Simulation summary

* 3R-TaS₂, uniaxial strain ∥ [11̄00]: +1%, transverse dimensions constant: vdW-DF-C09 electronic DOS in a window of about ±0.2 eV centered on the Fermi energy 0.798 states/eV per atom, mean Fermi velocity ⟨vF⟩ 2.562 10⁵ m/s
* CoCl₂ (space group P3̄m1, #164): r2SCAN+rVV10 V/N 20 Å3/atom [measured: CoCl2 (R-3m): volume 21.09 Å³/atom (diffraction)]
* AgCNS (space group C2/c), +2.25% shear strain between [100] and [010]: HSE06 calculated energy band gap 3.5 eV [measured: AgCNS (C2/c): band gap 3.4 eV (powder, nanostructure, diffuse reflectance)]
* BaCoSn₃ (space group I4mm, #107), [110], [001] shear strain component = +1.2%: r²SCAN calculated energy band gap 0.0 eV
* VWGe₄ (space group C2/m, #12), -0.8% isotropic strain within the (100) plane: r²SCAN electronic DOS in a window of about ±0.2 eV centered on the Fermi energy 0.354 states/eV per atom, elastic strain energy 2.391 meV per atom, average in-plane stress (σxx + σyy)/2 (tensile > 0) -3.077 GPa
* C6H8As2 (space group P21/c): TASK orientationally averaged effective hole mass (harmonic average) 0.472 m₀
* W5TaNi2 (space group P-4m2): PBEsol calculated energy band gap 0.0 eV
* Ge₇Si (space group Cm, #8), +0.75% uniaxial deformation along [100]: Tersoff (force field) V/N 22 Å3/atom
* Ga₄N₂PAs (space group P3m1, #156), P3m1 configuration, 30% heteroatomic pairs: r²SCAN V/N 16 Å3/atom
* ZrMoSi₂C₄ (space group P3m1, #156): PBEsol electronic DOS in a window of about ±0.2 eV centered on the Fermi energy 0.318 states/eV per atom
* UAgGa (space group P6₃/mmc, #194): r²SCAN heat of formation -0.2 eV per atom
* CoInAl₂ (space group Cmcm, #63): r²SCAN B0 106 GPa